DFT results

1. NaMnSnS₄ (space group P2/m): DFT-PBE volume 22.3 Å^3/atom
2. V₂CP MAX phase (space group P6₃/mmc): DFT (r2SCAN) bulk modulus B_0 238 GPa
3. calcium fluoroberyllate (CaBeF₄) (space group P6₄22): DFT-PBE E_form -3.59 eV atom⁻¹
4. dysprosium borate (DyBO₃) (space group Ama2): r2SCAN+rVV10 bulk modulus B_0 126 GPa
5. CdUF₆ (space group P6̄): DFT (r2SCAN) volume 14.1 Å^3/atom
6. Eu₂SeCl₂ (space group P3̄m1): r2SCAN+rVV10 volume 27.8 Å^3/atom
7. BaCu₂TiS₄ (space group Ama2): DFT-PBE volume 22.5 Å^3/atom
8. cesium fluoride (CsF) (space group F4̄3m): DFT-PBE E_form -2.59 eV atom⁻¹ [lab value: CsF (B1, Fm-3m): formation enthalpy = -554.7 kJ/mol, or -2.875 eV/atom (298.15 K)]
9. LiTaN₂ (space group I4₁/amd), spin-unpolarized: DFT (r2SCAN) E_form -1.28 eV atom⁻¹
10. sodium disulfate (Na₂S₂O₇) (space group P1): DFT-PBEsol volume 16.1 Å^3/atom [lab value: Na2S2O7 (P-1): volume = 12.47 Å³/atom (diffraction)]
11. cadmium selenide (CdSe) (space group Fm3̄m): DFT (r2SCAN) volume 23.0 Å^3/atom [lab value: CdSe (P63mc): volume = 28.05 Å³/atom (diffraction)]
12. MgFe₃Co₃P₄ (space group P6̄m2): DFT (r2SCAN) ρ 6.51 g cm⁻³, signed distance to the hull of all other phases (positive above) 71 meV/atom, cohesive energy per atom 4.37 eV atom⁻¹, DOS at the Fermi level 0.48 per eV per atom